Calculated properties

Q: What does GFN1-xTB (tight binding) give for ordered W0.75Mo0.25Se2 [No. 187] (under an applied pressure of 2 GPa)?
A: The calculated E_g^dir is 1.410 eV.

Task: estimate the rev-vdW-DF2 result for Zr2Si4C5Ge [No. 156].
Answer: V/N 13 Å^3/atom

Task: estimate the GGA-PBEsol result for MnFeGe [P63/mmc] (+2.25% shear strain between [1-100] and [0001]).
Answer: DOS near E_F (about ±0.2 eV) 0.752 states/eV per atom, spin polarization around the Fermi energy 0.56 %, largest local magnetic moment (spin contribution) 2.201 Bohr magnetons, energy difference ΔE with respect to the unstrained lattice 0.714 meV atom⁻¹ and shear stress 0.856 GPa

Q: What does r²SCAN give for GaAlO3 [No. 155]?
A: The conduction-band effective mass is 0.32 mₑ.

Task: estimate the mBJ result for ordered Sc0.5Ga0.5N [No. 156] (in the InGaN2 lattice).
Answer: calculated electronic band gap 3.1 eV

Task: estimate the GGA-PBEsol result for Sr2ZrSnO6 [Fm-3m].
Answer: formation energy -2.9 eV atom⁻¹

Task: estimate the revPBE result for Tl2WCl6 [Fm-3m].
Answer: V/N 32 Å^3/atom

Task: estimate the GGA-PBEsol result for ordered Al1.5Ga0.5S3 [No. 146] (+1.5% uniaxial strain parallel to [0001]).
Answer: V/N 18 Å^3/atom

Q: What does CHGNet 0.3.0 (machine-learned potential) give for Ca2AuAs [No. 225] ((110) in-plane biaxial strain of -3%)?
A: The energy difference ΔE with respect to the unstrained lattice is 7.562 meV atom⁻¹ and the half-trace of the in-plane stress tensor (compression negative) is -1.732 GPa.

Q: What does SevenNet-l3i5 (machine-learned potential) give for Ba3Hf3Al2C2 [No. 115] (remark: doubtful: it relaxed to a cell whose proportions differ from the given one's by over 8%)?
A: The lowest optical-branch frequency at the BZ center (negative for an imaginary mode) is -209.7 cm-1.

Task: estimate the r²SCAN result for AlB5N4P2 [No. 156].
Answer: harmonic average of the effective mass of holes over crystal directions 0.455 mₑ

Q: What does PET-OMAD-S (machine-learned potential) give for In2NAs [No. 160]?
A: The V/N is 21 Å^3/atom.

Q: What does GFN1-xTB (tight binding) give for TiMoS2Se2 [No. 156] ((0001) in-plane biaxial strain of +3%) (remark: doubtful: it relaxed to a cell whose proportions differ from the given one's by over 8%)?
A: The V/N is 20 Å^3/atom.

Task: estimate the GGA-PBEsol result for Ti2HfMoC4 [No. 10].
Answer: DOS near E_F (about ±0.2 eV) 0.384 states/eV per atom

Task: estimate the PBE+D3(BJ) result for Ga6TeSe2S3 [No. 8].
Answer: harmonic average of the effective mass of holes over crystal directions 0.311 mₑ

Task: estimate the GGA-PBEsol result for tetragonal thallium indium diselenide (remark: doubtful: it includes the strain energy of another functional's geometry).
Answer: formation energy -0.5 eV atom⁻¹

Q: What does TPSS give for FeHf2NbO8 [Cmm2]?
A: The net magnetic moment μ is 0.2 μ_B/atom.

Task: estimate the GGA-PBE result for YNi4GeSi [No. 62].
Answer: net magnetic moment μ 0.0 μ_B/atom

Task: estimate the r²SCAN+rVV10 result for SnGeSSe [No. 6] ((001) in-plane biaxial strain of +3%).
Answer: energy difference ΔE with respect to the unstrained lattice 10.67 meV atom⁻¹ and half-trace of the in-plane stress tensor (compression negative) 2.162 GPa

Q: What does PET-OMat-S (machine-learned potential) give for PtIn2 [No. 225] ((001) in-plane biaxial strain of +2%)?
A: The V/N is 23 Å^3/atom.
As measured, unstrained PtIn2 (Fm-3m) has a volume of 21.48 Å³/atom (diffraction).

Task: estimate the GGA-PBE result for zinc tin antimonide [No. 115] (remark: without LO-TO splitting).
Answer: highest phonon wavenumber at q = 0 (without LO–TO splitting) 187 cm-1

Task: estimate the HSE06@PBE result for CuAu-ordered Ga0.5Al0.5N.
Answer: calculated electronic band gap 4.2 eV

Task: estimate the SevenNet-l3i5 (machine-learned potential) result for CrCoB2 [Pmn21] (remark: without LO-TO splitting).
Answer: highest phonon wavenumber at q = 0 (without LO–TO splitting) 754 cm-1

Task: estimate the GGA-PBE result for AlSb [F-43m].
Answer: bulk modulus K 49 GPa
In experiments on it, the bulk modulus is 58.17 GPa.